First-principles data

tetragonal Ba<sub>2</sub>GaO<sub>3</sub>Br (P4/nmm) by MACE-MPA-0+D3(BJ) (machine-learned potential) (remark: without LO-TO splitting) → ω<sub>max</sub>(Γ) 571 cm-1
rhombohedral In<sub>2</sub>Ga<sub>3</sub>NAs<sub>4</sub> (R3m), under biaxial strain of +2% in the (0001) plane by r2SCAN+rVV10 → energy difference ΔE with respect to the unstrained lattice 8.552 meV/atom, avg. in-plane stress (+ = tension) 3.026 GPa
ε-InSe by PET-MAD-S 1.6 (machine-learned potential) (remark: doubtful: it includes the strain energy of another functional's geometry) → formation energy from the elements -0.68 eV atom⁻¹ [experimental value: InSe (rhombohedral, R3m): formation enthalpy = -118 kJ/mol (298 K)]
Hf4AgCu (P4/mmm) by GGA-PBEsol → min. optical phonon freq. at Γ (imag. as negative) 56.67 cm-1
rhombohedral BaMg<sub>2</sub>Au (R3m) by MS-PBEl → density of states within about 0.2 eV of the Fermi energy 0.629 states/eV per atom, mean carrier speed at the Fermi energy 5.034 10⁵ m/s
tetragonal PbNi<sub>2</sub>Sn<sub>2</sub>O<sub>7</sub> (I4/mmm), lattice fixed to that of BaNi<sub>2</sub>Sn<sub>2</sub>O<sub>7</sub> by HSE06 hybrid DFT (remark: without LO-TO splitting) → ω<sub>max</sub>(Γ) 778 cm-1
orthorhombic HfZrTi<sub>4</sub> (Immm) by GGA-PBEsol → density of states within about 0.4 eV of the Fermi energy 1.071 states/eV per atom
CaNiGa2 (Cmcm), on the lattice of CaZnGa2 by HSE06 hybrid DFT → calculated energy gap 0.00 eV
rhombohedral Sn<sub>2</sub>Si<sub>3</sub>C<sub>4</sub>Ge (R3m) by PET-OMAD-S (machine-learned potential) → formation energy from the elements 0.44 eV atom⁻¹
monoclinic NaPS (P2<sub>1</sub>/m) by r2SCAN meta-GGA (remark: doubtful) → length of lattice vector c 6.498 Å
orthorhombic Ti<sub>3</sub>TaIr<sub>2</sub> (Cmmm) by HISS → density of states within about 0.2 eV of the Fermi energy 0.309 states/eV per atom
rhombohedral MgTaI<sub>4</sub> (R-3m) by r2SCAN+D3(BJ) (remark: doubtful: a missing or small moment may come from starting with too little spin, or none) → density of states within about 0.2 eV of the Fermi energy 0.368 states/eV per atom
BaSrCdAs2 (Cmc21), -1% biaxial strain in the (001) plane by GGA-PBEsol → energy difference ΔE with respect to the unstrained lattice 1.654 meV/atom, avg. in-plane stress (+ = tension) -0.908 GPa
orthorhombic Hf<sub>4</sub>LiCu (Cmmm) by PET-OMat-S (machine-learned potential) → min. optical phonon freq. at Γ (imag. as negative) 99.52 cm-1
tetragonal FePb<sub>2</sub> (I4/mcm) by GGA-PBEsol (remark: without LO-TO splitting) → ω<sub>max</sub>(Γ) 165 cm-1
tetragonal Zr<sub>2</sub>AgCd (P4/mmm), lattice fixed to that of Zr<sub>2</sub>AgZn by HSE06 hybrid DFT (remark: doubtful) → density of states within about 0.2 eV of the Fermi energy 0.912 states/eV per atom
tetragonal FrNaHgS<sub>2</sub> (I-4m2) by GGA-PBEsol (remark: without LO-TO splitting) → ω<sub>max</sub>(Γ) 275 cm-1
tetragonal CaWO<sub>4</sub> (I4<sub>1</sub>/a) by vdW-DF-cx → V/N 12.9 Å³/atom [experimental value: volume = 13.03 Å³/atom (diffraction)]
rhombohedral Ga<sub>2</sub>AlAs<sub>2</sub>Sb<sub>5</sub> (R3m) by HSE06 hybrid DFT → density of states within about 0.2 eV of the Fermi energy 0.098 states/eV per atom
tetragonal K<sub>2</sub>TeBr<sub>4</sub> (I4/mmm), lattice fixed to that of K<sub>2</sub>TeI<sub>4</sub> by DFT-LDA → calculated lowest direct bandgap 1.641 eV
Ba3Sn2O7 (Cmmm) by r2SCAN meta-GGA → lattice parameter a 4.161 Å, unit-cell parameter b 22.30 Å, length of lattice vector c 4.072 Å, crystal density 6.691 g/cm³, mean nearest-neighbour (NN) spacing 2.252 Å
Mg6Ga3Si2Ge (C2) by r2SCAN meta-GGA → min. optical phonon freq. at Γ (imag. as negative) 83.16 cm-1
tetragonal Zn<sub>2</sub>PS<sub>4</sub> (I-42m) by GGA-PBEsol → min. optical phonon freq. at Γ (imag. as negative) -182.2 cm-1
CsCl-type LaAg by GGA-PBEsol → density of states within about 0.2 eV of the Fermi energy 1.057 states/eV per atom, mean carrier speed at the Fermi energy 4.727 10⁵ m/s, direction-averaged Drude plasma frequency 5.214 eV, ρ × λ (directional average) 10.07 10⁻¹⁶ Ω m²
tetragonal Zr<sub>2</sub>N (I4<sub>1</sub>/amd), +4.5% (001) biaxial strain, out-of-plane dimension fixed by r2SCAN meta-GGA → density of states within about 0.2 eV of the Fermi energy 0.492 states/eV per atom, energy difference ΔE with respect to the unstrained lattice 78.77 meV/atom, avg. in-plane stress (+ = tension) 15.10 GPa
NbWPd2 (Pmmm) by HSE06 hybrid DFT (remark: doubtful: it includes the strain energy of another functional's geometry) → formation energy from the elements -0.13 eV atom⁻¹
orthorhombic BaScCuTe<sub>3</sub> (Cmcm) by GGA-PBEsol → formation energy from the elements -1.17 eV atom⁻¹
tetragonal PbSe<sub>2</sub> (I4/mcm), under biaxial strain of +1.5% in the (001) plane by DFT-LDA → min. optical phonon freq. at Γ (imag. as negative) -48.14 cm-1
tetragonal Zr<sub>2</sub>TiVN<sub>4</sub> (I4/mmm) by SevenNet-0 (machine-learned potential) (remark: not the ground state) → V/N 10.9 Å³/atom
cubic Fe<sub>3</sub>Ge (Pm-3m), under biaxial strain of -0.8% in the (001) plane by GGA-PBEsol → density of states within about 0.2 eV of the Fermi energy 0.769 states/eV per atom, mean carrier speed at the Fermi energy 2.374 10⁵ m/s, DOS spin polarization near E<sub>F</sub> -63.53 %, highest spin magnetic moment among all atomic sites 2.161 μB, energy difference ΔE with respect to the unstrained lattice 0.814 meV/atom, avg. in-plane stress (+ = tension) -1.511 GPa [experimental value: unstrained Fe3Ge (Pm-3m): ordered moment = 2.2 μB (for Fe, by magnetisation measurements)]
trigonal In<sub>7</sub>Sn<sub>2</sub> (P-31m), under biaxial strain of +1.6% in the (11-20) plane by OFR2 → calculated energy gap 0.00 eV
Al5PSb4 (R3m), at 1.5 GPa by r2SCAN meta-GGA → relative volume change -2.348 %